First-principles data

1. BaV(BO3)2 [R-3]: r2SCAN+U and HSE06 total (electronic + ionic) dielectric constant 15
2. Ba3GeO4 [Pmn21], CB electrons: r2SCAN + spin-orbit coupling Seebeck coefficient S at T = 300 K and doping concentration 1e+18 cm⁻³ -586 uV/K, Seebeck coefficient S at T = 300 K and doping concentration 1e+19 cm⁻³ -390 uV/K, Seebeck coefficient S at T = 300 K and doping concentration 1e+20 cm⁻³ -204 uV/K, Seebeck coefficient S at T = 300 K and doping concentration 1e+21 cm⁻³ -79 uV/K
3. CaAgTeF [P4/nmm]: r²SCAN maximum polar LO phonon wavenumber 385 cm⁻¹
4. post-perovskite calcium stannate, at 600 kelvin: r²SCAN third-order anharmonic force in classically sampled thermal configurations as a percent of the harmonic force 21, percentage of the inverse lifetime of heat-carrying phonons due to four-phonon collisions 12, Wigner coherence term as a percentage of total κL 9
5. Mg2FeTa2O8 [C2/c]: r2SCAN+U and HSE06 frequency of the strongest IR mode 474 cm⁻¹, integrated intensity of the strongest infrared absorption band 1445 km/mol, sum of IR intensities 11569 km/mol, maximum polar LO phonon wavenumber 862 cm⁻¹
6. Ge4TeSe3 [R3m]: r2SCAN+rVV10 mass-specific heat capacity at 300 K 0.298 kJ/(kg K)
7. K2CrH2F8 [P21/c]: r2SCAN+U H a-axis RMS displacement at 298 K 0.186 Å, u_rms(H) along b at 298 K 0.183 Å, H c-axis RMS displacement at 298 K 0.206 Å, F a-axis RMS displacement at 298 K 0.161 Å, u_rms(F) along b at 298 K 0.157 Å, F c-axis RMS displacement at 298 K 0.179 Å
8. beta-yttrium fluoride: r²SCAN total (electronic + ionic) dielectric constant 11 [experiment: static permittivity = 9.723 (along b, 295 K, polarized infrared reflectance)]